crystal & space group & case & functional & atomic volume [Å³/atom] & expt. \\
\hline
LaVSe$_4$ & I4$_1$/a, #88 & - & optPBE-vdW & 28 & - \\
α′-Ag$_3$In & - & +2.4% uniaxial strain along [111] & LDA & 17 & unstrained Ag3In (Pm-3m): volume = 17.79 Å³/atom (diffraction) \\
Ba$_2$CuPd$_3$Zn$_4$ & C222, #21 & - & PET-OMAD-S (machine-learned potential) & 20 & - \\
GaSbSe & Cm & at 2 GPa & rev-vdW-DF2 & 28 & - \\
LiScRhPt & F-43m, #216 & - & r2SCAN & 15 & - \\
AgLiIn$_2$Te$_4$ & P1, #1 & - & PET-OMat-S+D3(BJ) (machine-learned potential) & 33 & - \\
Zr$_3$TiO$_8$ & P-43m, #215 & - & PBEsol & 11 & - \\
rubidium orthosilicate (Rb$_4$SiO$_4$) & P-1, #2 & -3% uniaxial strain along [100] & PBEsol & 20 & - \\
HfZrTi2Ni4Si4 & Cm & +0.8% uniaxial strain along [100] & r2SCAN & 15 & - \\
TaWSSe3 & P-3m1 & at 8 GPa & LDA & 18 & - \\
BaAg2Ga3 & P6/mmm & - & PBEsol & 21 & - \\
HfZr & P-6m2, #187 & +3% biaxial strain in the (0001) plane & r2SCAN & 24 & - \\
TiMo4Cu & F-43m & - & LDA & 16 & - \\
PdNiIn$_4$ & P4/mmm, #123 & - & PET-OMat-S (machine-learned potential) & 21 & - \\
GeTiO3 & P4mm & at 16 GPa & OFR2 & 11 & - \\
Rh$_3$CuAl$_4$ & P4/mmm, #123 & - & r2SCAN & 13 & - \\
ilmenite-type LN & R-3, #148 & +0.75% uniaxial strain along [1-100] & PBEsol & 11 & unstrained LiNbO3 (R-3): volume = 11.26 Å³/atom (diffraction) \\
MnFe$_4$Co$_2$Ni & I4/mmm, #139 & - & MACE-MPA-0 (machine-learned potential) & 12 & - \\
Al$_2$Co$_3$ & R-3m, #166 & - & r2SCAN & 12 & - \\
V$_5$MnNi$_4$ & P4/mmm, #123 & - & MACE-MPA-0 (machine-learned potential) & 12 & - \\
AlFe2Si & Fm-3m & - & r2SCAN & 11 & - \\
SrCaNi$_8$Sn$_4$ & I422, #97 & - & r2SCAN & 17 & - \\
Ag$_3$NO$_3$Se & R3c, #161 & - & r2SCAN & 15 & - \\
cesium hexafluorohafnate (Cs$_2$HfF$_6$) & Fm-3m, #225 & - & PBEsol & 21 & Cs2HfF6 (P-3m1): volume = 19.65 Å³/atom (diffraction) \\
RuCo$_3$Ni$_2$ & Amm2, #38 & - & r2SCAN & 11 & - \\
Cu2SnTe3 & Cmc21 & +1% biaxial strain in the (001) plane & MACE-MPA-0 (machine-learned potential) & 30 & - \\
PdAu & Pm-3m, #221 & - & r2SCAN & 16 & - \\
Ga$_2$In$_2$As$_3$Sb & P3m1, #156 & - & HISS & 27 & - \\
C$_5$H$_5$Cl$_3$Ti & P2$_1$/m, #11 & - & HSE06+D3(BJ) & 14 & volume = 14.71 Å³/atom (296 K, diffraction) \\
moncheite (platinum ditelluride) & - & +2% biaxial strain in the (0001) plane & PET-OMat-S (machine-learned potential) & 26 & unstrained PtTe2 (P-3m1): volume = 24.43 Å³/atom (diffraction) \\
PtNi$_4$ & I4/mmm, #139 & no spin & LDA & 11 & - \\
NaClF & I4/mmm, #139 & +1.6% biaxial strain in the (110) plane & PET-MAD-S 1.6 (machine-learned potential) & 17 & - \\